According to HSE06, YAl3N4 (P-43m) has a calculated band gap of 3.64 eV.
At the r²SCAN level, the (110) surface of thortveitite-type Sc2Ge2O7 (C2/m) shows a surface energy per unit area of 0.97 J m-2.
At the G₀W₀@HSE06 level, Pr2SnSi2S8 (Cc) (remark: 4f levels left out) shows a minimum direct energy gap E_g from HSE06-based G₀W₀ of 3.60 eV and a smallest vertical gap relative to the band gap E_g, both from HSE06-based G₀W₀ of 0.00 eV.
At the PBEsol level, a (102) slab of thorium monosilicide (ThSi) (Pnma) shows a WF of 3.58 eV.
At the r²SCAN+rVV10 level, a (110) slab of CdSnSb2 (I-42d) shows a surface energy per unit area of 0.56 J m-2.
At the r²SCAN level, a (112) slab of CuBeGaSe3 (Cm) shows a surface energy per unit area of 0.46 J m-2.
At the HSE06 level, silver thioarsenite (Ag3AsS3) (R3c) shows a volume per atom of 22.7 A^3/atom. Experimentally, it has a volume of 20.98 Å³/atom (diffraction).
According to r²SCAN+rVV10, MgPt2Ge (Cmcm) has a heat of formation of -0.64 eV/atom.
At the r²SCAN+U+rVV10 level, ScV2O6 (Cm) shows a shear modulus μ of 31 GPa and a Young's modulus of 78 GPa.
At the HSE06+D3 level, MnCr2O8 (P-3) shows a volume per atom of 13.0 A^3/atom.
According to r²SCAN, Ti3Be2Si3 (Cmcm) has a volume per atom of 12.9 A^3/atom.
According to r²SCAN+rVV10, Cd2SnGeP4 (I-4) has a bulk modulus of 72 GPa.